Simulation summary

HSE06 predicts that orthorhombic InGaPSb in I2_12_12_1 (remark: without LO-TO splitting) has a top optical phonon of 324 cm⁻¹.
r2SCAN+D4 predicts that rhombohedral ZnCd3O4 in R3m (remark: doubtful: it includes the strain energy of another functional's geometry) has an energy of formation of -1.3 eV per atom.
DD-r2SCANH gives GeBi2Te4 in R-3m a computed band gap of 0.9 eV. In experiments on GeBi2Te4 (R-3m), the band gap is 0.18 eV.
SOGGA11 predicts that monoclinic SnSi6C in Pm has an energy of formation of 0.2 eV per atom.
r²SCAN gives trigonal Tl2Al2SSe3 in P3m1 (-3% biaxial strain in the (0001) plane) a volume of 22 Å³ per atom.
r²SCAN gives monoclinic SnAlMo10 in C2/m a density of 9.631 g/cm³, a mean distance to the nearest neighbour of 2.712 Å, a lattice constant a of 8.891 Å, a lattice constant b of 6.433 Å, a lattice constant c of 7.026 Å and a β of the conventional cell of 108.5 °.
PBEsol gives tetragonal In2CuAsSe2 in I-4m2 a lowest optical phonon at the zone centre (negative if imaginary) of 44.98 cm⁻¹.
HSE06 gives CsCl-type ruthenium monosilicide (+2.25% shear strain between [110] and [001]) a computed band gap of 0.0 eV. In experiments on unstrained RuSi (P213), the band gap is 0.31 eV (activated resistivity).
PBEsol predicts that W3Ti in Ama2 (on the lattice of W3Mo) has an electron-phonon coupling constant λ of 0.793 and an electrons' mean free path at 300 K of 1.941 nm.
PET-OMAD-S (machine-learned potential) gives tetragonal Zn2AuRhPt2 in I4/mmm a bulk modulus of 195 GPa.
r2SCAN+rVV10 gives ZnNi4AlP in P4/mmm a density of states within about 0.2 eV of the Fermi level of 0.630 states/eV per atom.
PBEsol gives trigonal CdTlPCl6 in P312 a bulk modulus of 20 GPa.